{"formula": "LiSbS2", "sg": "P4/mmm", "xc": "DFT (PBEsol)", "formation energy per atom [eV per atom]": -0.69}
{"formula": "Ag1 Ni5 Sn2", "sg": "Amm2", "case": "at 5 GPa", "xc": "DFT (PBEsol)", "average volume per atom [Å3/atom]": 13.0}
{"formula": "N2 Si1 Zn1", "sg": "R3m", "xc": "LAK", "calculated smallest valence-to-conduction band gap at the same k-point [eV]": 1.363}
{"formula": "In1 Sb1", "sg": "Pmmn", "case": "(100) plane strained biaxially by +0.5%", "xc": "revPBE+D3(BJ)", "average volume per atom [Å3/atom]": 27.5, "expt.": "unstrained In1 Sb1 (F-43m): volume 34.12 Å³/atom (diffraction)"}
{"formula": "10H-ZnS", "xc": "r2SCAN meta-GGA", "unit-cell parameter a [Å]": 3.809, "c-axis lattice parameter [Å]": 31.12, "density [g cm⁻³]": 4.138, "avg. NN distance rNN [Å]": 2.333, "d_min(S–first shell) [Å]": 2.332, "maximum first-shell S–neighbour separation r_max [Å]": 2.338, "expt.": "a = 3.824, c = 31.2 Å (wurtzite 10H); ZnS (α (hexagonal), P63mc): density 4.09 g/cm³ (theoretical density)"}
{"formula": "Co9 Mo1 Ta2", "sg": "R3m", "case": "(0001) plane strained biaxially by +1.6%", "xc": "DFT-LDA", "average volume per atom [Å3/atom]": 11.3}
{"formula": "Mg1 Mn4 S6", "sg": "R-3", "case": "(0001) plane strained biaxially by -3.6%", "xc": "PET-OMat-S (machine-learned potential)", "average volume per atom [Å3/atom]": 16.2}
{"formula": "Ge1 Si1 Sn2", "sg": "P-4m2", "case": "(001) plane strained biaxially by +0.5%", "xc": "MACE-MPA-0 (machine-learned potential)", "strain-induced change in total energy [meV atom⁻¹]": 0.312, "direction-averaged in-plane stress σip (positive for tension) [GPa]": 0.360}
{"formula": "Ru2 Ta1 Ti1", "sg": "P4/mmm", "case": "+1% strain applied along the [001] axis", "xc": "DFT (PBE)", "lowest q = 0 optical phonon frequency ν_opt (minus sign if imaginary) [cm-1]": 116.8}
{"formula": "Hf2 K1 La1 O6", "sg": "Amm2", "xc": "SCAN", "average electron effective mass [m0]": 0.62}
{"formula": "Ag1 F7 V2", "sg": "C2/c", "xc": "PBE+U", "maximum local spin moment [μ_B]": 1.910}
{"formula": "S5 Ta1 V1", "sg": "P2/m", "case": "at 4 GPa", "xc": "DFT (PBE)", "calculated E_gap [eV]": 0.00}
{"formula": "Li2 Nb1 O6 Ta1", "sg": "C2", "case": "(100) plane strained biaxially by -1%", "xc": "r2SCAN meta-GGA", "remark": "doubtful", "hole effective mass mh* harmonically averaged over directions [m0]": 1.438}
{"formula": "NaO3Br", "sg": "P213", "case": "on the lattice of NaO3Cl", "xc": "r2SCAN meta-GGA", "calculated smallest valence-to-conduction band gap at the same k-point [eV]": 4.886}
{"formula": "MnB2", "sg": "P6/mmm", "case": "-1.5% biaxial strain in the (0001) plane", "xc": "DFT (PBEsol)", "electronic DOS in a window of about ±0.4 eV centered on the Fermi energy [states/eV per atom]": 0.272, "maximum local spin moment [μ_B]": 2.068, "strain-induced change in total energy [meV atom⁻¹]": 6.736, "direction-averaged in-plane stress σip (positive for tension) [GPa]": -9.478, "expt.": "unstrained MnB2 (P6/mmm): ordered moment 2.6 μB (for Mn, 77 K)"}
{"formula": "Br3 Cs2 I3 Pb2", "sg": "Cmmm", "case": "(010) plane strained biaxially by -0.75%", "xc": "DFT (PBEsol)", "average volume per atom [Å3/atom]": 44.3}
{"formula": "C5 Zr6", "sg": "C2/m", "xc": "DFT (PBEsol)", "formation energy per atom [eV per atom]": -0.93}
{"formula": "Hf1 O2 Pb1 S1", "sg": "P4/mmm", "case": "at 3 GPa", "xc": "HSE06@PBE", "calculated smallest valence-to-conduction band gap at the same k-point [eV]": 2.093}
{"formula": "ZrTiO4", "sg": "Pmmm", "case": "+1% uniaxial strain along [001]", "xc": "r2SCAN meta-GGA", "average volume per atom [Å3/atom]": 11.8}
{"formula": "Cd2 Mn1 Se1 Te2", "sg": "Imm2", "case": "under biaxial strain of -3% in the (001) plane, other dimensions fixed", "xc": "DFT (PBEsol)", "maximum local spin moment [μ_B]": 4.192, "strain-induced change in total energy [meV atom⁻¹]": 18.75, "direction-averaged in-plane stress σip (positive for tension) [GPa]": -3.451}
{"formula": "Sn2SiGeO8", "sg": "Immm", "xc": "rigid-ion Morse (force field)", "average volume per atom [Å3/atom]": 10.4}
{"formula": "Ca1 Hf2 O6 Sr1", "sg": "P4/mmm", "case": "at 12 GPa", "xc": "GW (G0W0@PBE)", "calculated E_gap [eV]": 5.59}
{"formula": "In2 N1 Sb1", "sg": "P-4m2", "xc": "DFT-LDA", "average vF [10⁵ m/s]": 5.258}
{"formula": "Mo1 N4 Nb2 Zr1", "sg": "P3m1", "xc": "r2SCAN meta-GGA", "average volume per atom [Å3/atom]": 11.0}
{"formula": "NbAg", "sg": "P4/mmm", "xc": "optB88-vdW", "electronic DOS in a window of about ±0.2 eV centered on the Fermi energy [states/eV per atom]": 0.936, "average vF [10⁵ m/s]": 5.466}
{"formula": "SnSc2Te4", "sg": "R-3m", "case": "on the lattice of GeSc2Te4", "xc": "r2SCAN+rVV10", "calculated E_gap [eV]": 0.21}
{"formula": "Si3CGe2", "sg": "P3m1", "case": "+3% biaxial strain in the (0001) plane, other dimensions held", "xc": "GFN1-xTB (tight binding)", "electronic DOS in a window of about ±0.2 eV centered on the Fermi energy [states/eV per atom]": 0.050, "strain-induced change in total energy [meV atom⁻¹]": 20.76, "direction-averaged in-plane stress σip (positive for tension) [GPa]": 6.282}
{"formula": "Ge2 Ni1 Pd1", "sg": "P2_1/m", "case": "-2.25% strain applied along the [010] axis", "xc": "DFT (PBE)", "electronic DOS in a window of about ±0.2 eV centered on the Fermi energy [states/eV per atom]": 0.353}
{"formula": "Co1 Cu1", "sg": "P3m1", "case": "(0001) plane strained biaxially by +0.5%", "xc": "DFT (PBE)", "unit-cell parameter a [Å]": 2.523, "c-axis lattice parameter [Å]": 16.81, "density [g cm⁻³]": 8.779, "avg. NN distance rNN [Å]": 2.499, "d_min(Cu–first shell) [Å]": 2.523, "maximum first-shell Cu–neighbour separation r_max [Å]": 2.590}
{"formula": "Al3 N4 Sc1", "sg": "P3m1", "xc": "r2SCAN meta-GGA", "average electron effective mass [m0]": 0.96}
{"formula": "Ba2 O6 Ti1 Zr1", "sg": "Fm-3m", "case": "(001) plane strained biaxially by +1.5%", "xc": "DFT (PBEsol)", "average ε∞": 5.702, "directionally averaged long-wavelength refractive index": 2.388, "optical birefringence (extraordinary minus ordinary)": 0.015}
{"formula": "MgAl2O4 spinel", "case": "under biaxial strain of -1.5% in the (001) plane, other dimensions fixed", "xc": "PBEsol+D3", "calculated E_gap [eV]": 5.49}